O$_5$Zr$_6$ [Imm2] / r²SCAN / ΔH$_f$: -2.65 eV/atom
Ca2Bi2O5 [P-1] / r²SCAN / ΔH$_f$: -2.17 eV/atom
SrPd2Al2 [I4/mmm] / GGA-PBEsol / ΔH$_f$: -0.69 eV/atom
Ba$_6$O$_{11}$PdTi$_2$ [Immm] / r²SCAN / ΔH$_f$: -2.94 eV/atom
Cu$_2$O$_4$Sr [Fmmm] / r²SCAN+U / ΔH$_f$: -1.42 eV/atom
CuPSe$_3$Tl [P2$_1$/c] / r²SCAN / ΔH$_f$: -0.29 eV/atom
CrMoN$_4$ [P$\bar{6}$m2] / r²SCAN / ΔH$_f$: -0.33 eV/atom
GaHfNbO$_6$ [Pc] / HSE / ΔH$_f$: -2.80 eV/atom
AlAs$_4$CdGaSi [Pc] / r²SCANh / ΔH$_f$: -0.38 eV/atom
BiLa$_2$Te$_3$ [P$\bar{4}$m2] / r²SCAN+rVV10 / ΔH$_f$: -1.55 eV/atom
KTaSe3 [P63/mmc] / r²SCAN+rVV10 / ΔH$_f$: -1.07 eV/atom
As$_2$SeY$_3$ [Immm] / r²SCAN / ΔH$_f$: -1.95 eV/atom
Lu$_2$O$_7$Pb$_4$ [I4], no spin / r²SCAN / ΔH$_f$: -2.20 eV/atom
GaSbTeZn [Pmc2$_1$] / r²SCAN / ΔH$_f$: -0.32 eV/atom
BeCo$_3$Si$_4$ [P4/mmm] / GGA-PBEsol / ΔH$_f$: -0.50 eV/atom
O$_9$Sn$_3$W$_2$ [P2$_1$3] / r²SCAN / ΔH$_f$: -1.84 eV/atom
Rb2PdP2 [Cmcm] / r²SCAN+rVV10 / ΔH$_f$: -0.62 eV/atom
As$_3$CsO$_{16}$Zr$_4$ [P$\bar{4}$2m] / r²SCAN / ΔH$_f$: -2.58 eV/atom
CuGa3P2S2 [Pm] / r²SCAN / ΔH$_f$: -0.58 eV/atom
BeCs$_2$GeTe$_4$ [Cc] / r²SCAN+rVV10 / ΔH$_f$: -0.72 eV/atom
rock salt NPa / r²SCAN / ΔH$_f$: -1.79 eV/atom
BrGa$_3$Ge$_3$Na$_4$O$_{12}$ [P$\bar{4}$3n] / r²SCAN / ΔH$_f$: -1.99 eV/atom
ZnPdO3 [P-31c] / r²SCAN+rVV10 / ΔH$_f$: -0.96 eV/atom
Ir$_2$O$_6$W [P4$_2$/mnm] / r²SCAN+U / ΔH$_f$: -1.37 eV/atom
Cu$_3$Ti$_2$ [I4/mmm] / r²SCAN / ΔH$_f$: -0.10 eV/atom [experiment: formation enthalpy -46.8 kJ/mol (calorimetry)]
InO$_6$Sb$_3$ [P2$_1$] / r²SCAN+rVV10 / ΔH$_f$: -1.46 eV/atom
AgBr$_6$CuHgZn [C2] / r²SCAN+rVV10 / ΔH$_f$: -0.58 eV/atom
vysotskite (PdS) / r²SCAN / ΔH$_f$: -0.47 eV/atom [experiment: formation enthalpy -18 kcal/mol, or -0.39 eV/atom (298 K)]
Hf7ZrO16 [P1] / r²SCAN+rVV10 / ΔH$_f$: -3.84 eV/atom
CaB2C16 [Cm], no spin / r²SCAN / ΔH$_f$: -0.07 eV/atom
AlAs$_2$Cs$_2$Ir$_2$Se$_2$ [P$\bar{4}$m2] / r²SCAN / ΔH$_f$: -0.88 eV/atom
AlBe$_2$CuSe$_4$ [I$\bar{4}$] / r²SCAN / ΔH$_f$: -0.83 eV/atom